Computed values

| Formula | Symmetry | Theory | Average volume per atom [Å3/atom] | lab value |
|---|---|---|---|---|
| calcium magnesium tungstate (Ca₂MgWO₆) | C2/m, monoclinic | DFT (r2SCAN) | 11.6 | Ca2MgWO6 (P21/c): volume 11.60 Å³/atom (293 K, diffraction) |
| indium(III) fluoride (InF₃) | Pm3̄m, cubic | DFT (r2SCAN) | 17.7 | InF3 (R-3c): volume 15.19 Å³/atom (diffraction) |
| Cl₈Co₂CsRb | P1̄, triclinic | r2SCAN+U+rVV10 | 30.5 | - |
| Al₃CuPd₁₂ | P4/mmm, tetragonal | DFT (r2SCAN) | 14.4 | - |
| AlF₆LiRb₂ | R3̄m, rhombohedral | DFT (r2SCAN) | 13.5 | - |
| C₆H₁₄N₈O₂ | C2/c, monoclinic | r2SCAN+rVV10 | 8.6 | volume 9.36 Å³/atom (294 K, diffraction) |
| Na5AgP2 | P63/mmc | DFT (r2SCAN) | 23.5 | - |
| Br₄Cl₂Cs₂Pd | I4/mmm, tetragonal | r2SCAN+rVV10 | 31.5 | - |
| NaAgC2 | P4/mmm | DFT (r2SCAN) | 18.4 | - |
| CrMnP | P6̄2m, hexagonal | DFT (r2SCAN) | 13.1 | - |
| Au₂SbY | R3m, rhombohedral | DFT (r2SCAN) | 24.2 | - |
| P₂Pd₇Te | I4/mmm, tetragonal | DFT (r2SCAN) | 15.9 | - |
| AgCu₂In₃Mg₃ | P6̄2m, hexagonal | DFT (r2SCAN) | 18.8 | - |
| C5H9N3O2 | P21/c | r2SCAN+rVV10 | 8.6 | volume 9.43 Å³/atom (296 K, diffraction) |
| Br₅HK₂Sn | Cmc2₁, orthorhombic | r2SCAN+rVV10 | 29.9 | - |
| Cs₂Te₄U | I4/mmm, tetragonal | r2SCAN+rVV10 | 46.5 | - |
| Br₆Na₄Sr | Cmcm, orthorhombic | r2SCAN+rVV10 | 27.4 | - |
| CaRu2Sb3 | Cmcm | DFT (r2SCAN) | 21.6 | - |
| Ba₆Br₂I₃Sb | C2/m, monoclinic | r2SCAN+rVV10 | 40.0 | - |
| I₆KNa₃Tl₂ | C2/m, monoclinic | r2SCAN+rVV10 | 37.4 | - |
| Ge₃V₅ | I4/mcm, tetragonal | DFT (r2SCAN) | 13.8 | Ge3V5 (P63/mcm): volume 14.23 Å³/atom (diffraction) |
| Ni2PtCu5 | I4/mmm | DFT (r2SCAN) | 11.7 | - |
| CuIn₃Mg₄ | P4/mmm, tetragonal | DFT (r2SCAN) | 20.8 | - |
| B₂CoRh₅Sc₂ | P4/mbm, tetragonal | DFT (r2SCAN) | 13.0 | - |
| Sc3TaPd12 | P4/mmm | DFT (r2SCAN) | 15.6 | - |
| Ca₃Ge₄Zn₄ | Immm, orthorhombic | DFT (r2SCAN) | 19.5 | - |
| IrMg₆Pt₅ | P2/m, monoclinic | DFT (r2SCAN) | 15.3 | - |
| HfNb₄Ta₅ | P4/mmm, tetragonal | DFT (r2SCAN) | 18.5 | - |
| Ba3Fe2Sn7 | Cmmm | DFT (r2SCAN) | 28.9 | - |
| MgOSc₃ | Cm, monoclinic | DFT (r2SCAN) | 18.5 | - |
| CrNbRuTa | F4̄3m, cubic | DFT (r2SCAN) | 15.2 | - |
| Cu₄Er₃Ge₄ | Immm, orthorhombic | DFT (r2SCAN) | 17.0 | volume 17.19 Å³/atom (diffraction) |